DFT results

rock-salt indium monoselenide, (001)-oriented surface, 14.5 Å film / HSE12s / workfunction 4.25 eV [measured: InSe (R3m): work function 4.5 eV ((001) face, XPS secondary-electron cutoff)]